We ran DFT-PBEsol on a (010)-oriented surface of Pd5Se in C2/m (film 8.7 angstroms in thickness) and found that its theoretical bandgap is 0.00 eV. We ran DFT-HSE06 on a (100)-oriented surface of YCoSn in Pnma (film 3.6 angstroms in thickness) and found that its theoretical bandgap is 0.42 eV. When Ti3NbFe2 in P4/mmm is calculated with DFT-PBEsol, the theoretical bandgap is 0.00 eV. We ran r2SCAN+D3(BJ)-ATM on a (11-20)-oriented surface of MgCdZn2Te4 in R3m (film 4.4 angstroms in thickness) and found that its theoretical bandgap is 2.84 eV. When a (100)-oriented slab of VTaC2 (~13 Å thick, outermost V replaced by Nb) is calculated with HSEsol, the theoretical bandgap is 0.00 eV. We ran SCAN+rVV10 on InAlS2 in I4/mcm and found that its theoretical bandgap is 0.00 eV. We ran DFT-HSE06 on stishovite (SiO2) in P42/mnm and found that its theoretical bandgap is 7.65 eV. When SiO2 (P42/mnm) is measured, the optical gap is 8.75 eV (single crystal, 290 K, optical absorption threshold). When Nb2Pt3 in Immm is calculated with DFT-HSE06, the theoretical bandgap is 0.00 eV. When a (101)-oriented surface of Ru2IrSi3 in P4/mmm (film 8.4 angstroms in thickness) is calculated with r2SCAN+SOC, the theoretical bandgap is 0.00 eV. When a (100)-oriented surface of CoCuAl in P21/m (film 7.7 angstroms in thickness) is calculated with DFT-r2SCAN, the theoretical bandgap is 0.00 eV. When a (111)-oriented slab of Y6Al2C (ca. 11 Å thick, in the ordered crystal's own setting, outermost Al sites occupied by In) is calculated with optPBE-vdW, the theoretical bandgap is 0.00 eV. We ran r2SCAN+rVV10 on the (100) surface of NiBi in Cmcm (9.2 Å film) and found that its theoretical bandgap is 0.00 eV. In the lab, bulk NiBi (B8_1, P63/mmc) shows a band gap of 0 eV (a metal, no gap).